Sr2V0.5Ti0.5O4 (space group I4/mmm), random alloy / hybrid DFT (HSE06) / calculated band gap: 2.58 eV
InxMo1−xP (x = 0.875) (space group F-43m), statistically disordered mixed crystal / hybrid DFT (HSE06) / calculated band gap: 0.54 eV
(GdxY1−x)2Ti2O7 (x = 0.75) (space group Fd-3m), statistically disordered mixed crystal / hybrid DFT (HSE06) / calculated band gap: 4.45 eV
BaNixCo1−xO3 (x = 0.25) (space group P63/mmc), statistically disordered mixed crystal / hybrid DFT (HSE06) / calculated band gap: 2.81 eV
LuNixCr1−xO3 (x = 0.75) (space group P21/c), statistically disordered mixed crystal / hybrid DFT (HSE06) / calculated band gap: 1.06 eV
CdSi(As1−xPx)2 (x = 0.75) (space group I-42d), statistically disordered mixed crystal / hybrid DFT (HSE06) / calculated band gap: 1.89 eV
Cd0.25Mn0.75Se (space group P63mc), random alloy / hybrid DFT (HSE06) / calculated band gap: 2.69 eV
CdGe0.375Si0.625P2 (space group I-42d), random alloy / hybrid DFT (HSE06) / calculated band gap: 2.01 eV
ZnSn0.875Ge0.125As2 (space group I-42d), random alloy / hybrid DFT (HSE06) / calculated band gap: 0.78 eV
ZrxNb1−xO2 (x = 0.625) (space group P21/c), statistically disordered mixed crystal / hybrid DFT (HSE06) / calculated band gap: 1.26 eV
rhombohedral Hf2SbTe2 (space group R-3m) / r2SCAN+rVV10 / calculated band gap: 0.00 eV
TixSn1−xS2 (x = 0.25) (space group Fd-3m), statistically disordered mixed crystal / hybrid DFT (HSE06) / calculated band gap: 1.48 eV
monoclinic RuSnTe (space group P21/c) / DFT (r2SCAN) / calculated band gap: 0.27 eV
(InxAl1−x)2O3 (x = 0.375) (space group R-3c), statistically disordered mixed crystal / hybrid DFT (HSE06) / calculated band gap: 4.63 eV
YxSc1−xVO4 (x = 0.5) (space group I41/a), statistically disordered mixed crystal / hybrid DFT (HSE06) / calculated band gap: 4.15 eV
hexagonal yttrium indate (space group P63cm) / DFT (r2SCAN) / calculated band gap: 2.64 eV [expt.: band gap 3.8 eV (powder, diffuse reflectance edge)]
Sb0.75Bi1.25Se3 (space group Pnma), random alloy / hybrid DFT (HSE06) / calculated band gap: 1.47 eV
Bi12Ti0.333Sn0.667O20 (space group I23), statistically disordered mixed crystal / hybrid DFT (HSE06) / calculated band gap: 3.52 eV
CaFe2O4-type strontium indium oxide / DFT (r2SCAN) / calculated band gap: 2.59 eV [expt.: band gap 3.6 eV (tunnel structure)]
(ScxLu1−x)2O3 (x = 0.25) (space group Ia-3), statistically disordered mixed crystal / hybrid DFT (HSE06) / calculated band gap: 5.59 eV
CuAl0.75Ga0.25S2 (space group I-42d), random alloy / hybrid DFT (HSE06) / calculated band gap: 2.80 eV
BxCr1−xAs (x = 0.933) (space group F-43m), statistically disordered mixed crystal / hybrid DFT (HSE06) / calculated band gap: 0.48 eV
monoclinic PaSbS4 (space group C2/m) / r2SCAN+rVV10 / calculated band gap: 1.19 eV
Bi2Te0.333Se2.667 (space group R-3m), statistically disordered mixed crystal / hybrid DFT (HSE06) / calculated band gap: 0.78 eV
rhombohedral Sc2GeS (space group R-3m) / DFT (r2SCAN) / calculated band gap: 0.00 eV
Gd0.375Y0.625AlO3 (space group Pnma), random alloy / hybrid DFT (HSE06) / calculated band gap: 7.14 eV
BaMoxZr1−xO3 (x = 0.75) (space group P4/mmm), statistically disordered mixed crystal / hybrid DFT (HSE06) / calculated band gap: 1.11 eV
luzonite-type InGa3P4 (space group P-43m) / DFT (r2SCAN) / calculated band gap: 1.60 eV
hexagonal Co5YSi3 (space group P63/m) / DFT (r2SCAN) / calculated band gap: 0.00 eV
Ba4Nb1.5Ta0.5O9 (space group P63/m), statistically disordered mixed crystal / hybrid DFT (HSE06) / calculated band gap: 5.23 eV
Cu2Cd0.375Zn0.625GeS4 (space group Pmn21), statistically disordered mixed crystal / hybrid DFT (HSE06) / calculated band gap: 1.73 eV
orthorhombic Ge2ON2 (space group Cmc21) / DFT (r2SCAN) / calculated band gap: 3.39 eV